Computed values

Q: What does GGA-PBE give for ordered Sn$_{0.25}$Si$_{0.25}$Ge$_{0.5}$ (P3m1)?
A: The unit-cell edge length a is 4.178 angstrom and the cell parameter along the c axis is 20.51 angstrom.

Q: What does GGA-PBEsol give for CsAuZrN2 (P-4m2)?
A: The unit-cell edge length a is 3.937 angstrom, the cell parameter along the c axis is 6.857 angstrom, the ρ is 7.018 g/cm^3, the mean nearest-neighbor separation is 2.403 angstrom and the mean Au–neighbor distance (4 nearest neighbors) is 2.232 angstrom.

Task: estimate the r²SCAN result for an antimony-for-lead substitution (SbPb) (site 3 of 3) in Pb$_6$SeTe$_5$ (P-3m1) (substitution level 1/18).
Answer: unit-cell edge length a 4.580 angstrom, cell parameter along the c axis 22.32 angstrom, average nearest-neighbor distance at the 6-coordinate dopant site 3.062 angstrom and change in average atomic volume -0.573 %

Task: estimate the PBE+D3(BJ) result for a bismuth-for-tellurium substitution (BiTe) in In$_2$Ga$_2$Se$_3$Te (P3m1) (substitution level 1/4).
Answer: unit-cell edge length a 3.965 angstrom, cell parameter along the c axis 16.66 angstrom, average nearest-neighbor distance at the 3-coordinate dopant site 2.743 angstrom and change in average atomic volume -0.508 %

Task: estimate the GGA-PBE result for tantalum monophosphide (Fdd2).
Answer: unit-cell edge length a 4.720 angstrom, b lattice parameter 4.721 angstrom, cell parameter along the c axis 11.40 angstrom, ρ 11.08 g/cm^3, mean nearest-neighbor separation 2.532 angstrom and mean Ta–neighbor distance (6 nearest neighbors) 2.539 angstrom
In the lab, TaP (NbAs type, I41md) shows a density of 10.9 g/cm³.

Task: estimate the r²SCAN result for LiNbO3-type zinc tin trioxide.
Answer: unit-cell edge length a 5.270 angstrom and cell parameter along the c axis 14.02 angstrom
Experiment gives ZnSnO3 (R3c) a = 5.262, c = 14.003 Å (powder).

Q: What does GGA-PBEsol give for Au2CuSn3 (P-3m1)?
A: The unit-cell edge length a is 4.268 angstrom, the cell parameter along the c axis is 16.04 angstrom, the ρ is 10.68 g/cm^3, the mean nearest-neighbor separation is 2.702 angstrom and the shortest interatomic distance is 2.591 angstrom.

Task: estimate the GGA-PBEsol result for Heusler Co$_2$MnGa.
Answer: unit-cell edge length a 5.629 angstrom, ρ 9.033 g/cm^3, mean nearest-neighbor separation 2.437 angstrom and shortest interatomic distance 2.437 angstrom
In experiments on it, a = 5.767 Å (Heusler).

Q: What does DFT-LDA give for B$_2$NP (P3m1)?
A: The unit-cell edge length a is 2.858 angstrom, the cell parameter along the c axis is 4.828 angstrom, the ρ is 3.237 g/cm^3, the mean nearest-neighbor separation is 1.679 angstrom and the mean P–neighbor distance (4 nearest neighbors) is 1.867 angstrom.

Task: estimate the r²SCAN result for Ru substituting for Os in ThOs2Si2 (I4/mmm) (1 in 10).
Answer: unit-cell edge length a 4.224 angstrom, cell parameter along the c axis 9.754 angstrom, average nearest-neighbor distance at the 4-coordinate dopant site 2.398 angstrom and change in average atomic volume -0.081 %

Task: estimate the GGA-PBEsol result for hexagonal lanthanum(III) oxide (P-3m1).
Answer: unit-cell edge length a 3.906 angstrom and cell parameter along the c axis 6.040 angstrom
As measured, it has a = 3.937, c = 6.13 Å (hexagonal).

Q: What does GGA-PBEsol give for a boron-for-nitrogen substitution (BN) (next to 2 Ti and 4 Zr) in ordered Zr$_{0.5}$Ti$_{0.5}$N (P2/m) (substitution level 1/16)?
A: The unit-cell edge length a is 5.400 angstrom, the b lattice parameter is 3.119 angstrom, the cell parameter along the c axis is 10.33 angstrom, the average nearest-neighbor distance at the 6-coordinate dopant site is 2.245 angstrom and the change in average atomic volume is 1.150 %.

Q: What does GGA-PBEsol give for Sr$_2$HfSnO$_6$ (I4/m)?
A: The unit-cell edge length a is 5.698 angstrom, the cell parameter along the c axis is 8.221 angstrom, the ρ is 7.073 g/cm^3, the mean nearest-neighbor separation is 2.164 angstrom and the mean Sr–neighbor distance (8 nearest neighbors) is 2.724 angstrom.

Task: estimate the GGA-PBEsol result for CdZnAsCl (R3m).
Answer: unit-cell edge length a 4.131 angstrom and cell parameter along the c axis 20.68 angstrom

Task: estimate the rev-vdW-DF2 result for 2H graphite (carbon).
Answer: unit-cell edge length a 2.468 angstrom, cell parameter along the c axis 6.598 angstrom, ρ 2.292 g/cm^3, mean nearest-neighbor separation 1.425 angstrom and average spacing between neighboring layers 3.299 angstrom
In the lab, it shows a = 2.461, c = 6.697 Å (graphite) and a density of 2.267 g/cm³ (graphite, 288 K, natural mineral).

Task: estimate the GGA-PBEsol result for GdY5 (Amm2).
Answer: unit-cell edge length a 5.609 angstrom, b lattice parameter 3.585 angstrom and cell parameter along the c axis 18.64 angstrom

Q: What does GGA-PBEsol give for a phosphorus-for-nitrogen substitution (PN) (next to 2 Nb and 4 Ta) in TaNbCN (Pmm2) (with 12.5% phosphorus)?
A: The unit-cell edge length a is 3.145 angstrom, the b lattice parameter is 4.460 angstrom, the cell parameter along the c axis is 6.364 angstrom, the average nearest-neighbor distance at the 6-coordinate dopant site is 2.433 angstrom and the change in average atomic volume is 3.395 %.

Task: estimate the GGA-PBEsol result for In substituting for Pd in Cs2PdCl4 (P4/mmm) (1 in 4).
Answer: unit-cell edge length a 7.550 angstrom, cell parameter along the c axis 4.505 angstrom, average nearest-neighbor distance at the 4-coordinate dopant site 2.632 angstrom and change in average atomic volume 2.080 %

Task: estimate the GGA-PBEsol result for an indium-for-silver substitution (InAg) in AgCuAl$_2$ (P-6m2) (with 11.1% indium).
Answer: unit-cell edge length a 2.881 angstrom, cell parameter along the c axis 8.386 angstrom, average nearest-neighbor distance at the 12-coordinate dopant site 2.908 angstrom and change in average atomic volume 2.185 %

Task: estimate the PBE+D3(BJ) result for In3GaTe4 (P3m1).
Answer: unit-cell edge length a 4.248 angstrom and cell parameter along the c axis 17.52 angstrom

Q: What does GGA-PBEsol give for a calcium-for-lanthanum substitution (CaLa) in rock-salt lanthanum monophosphide (substitution level 1/16)?
A: The unit-cell edge length a is 5.971 angstrom, the average nearest-neighbor distance at the 6-coordinate dopant site is 3.004 angstrom and the change in average atomic volume is -0.366 %.

Task: estimate the GGA-PBEsol result for TiSiN$_2$O (Cc).
Answer: unit-cell edge length a 9.543 angstrom, b lattice parameter 5.806 angstrom and cell parameter along the c axis 5.086 angstrom

Task: estimate the rev-vdW-DF2 result for a chlorine-for-tellurium substitution (ClTe) in palladium ditelluride (Pa-3) (substitution level 1/16).
Answer: unit-cell edge length a 6.626 angstrom, average nearest-neighbor distance at the 4-coordinate dopant site 2.855 angstrom and change in average atomic volume -0.629 %

Q: What does r²SCAN give for a bromine-for-sulfur substitution (BrS) in wurtzite zinc(II) sulfide (substitution level 1/18)?
A: The unit-cell edge length a is 3.845 angstrom, the cell parameter along the c axis is 6.305 angstrom, the average nearest-neighbor distance at the 4-coordinate dopant site is 2.644 angstrom and the change in average atomic volume is 2.947 %.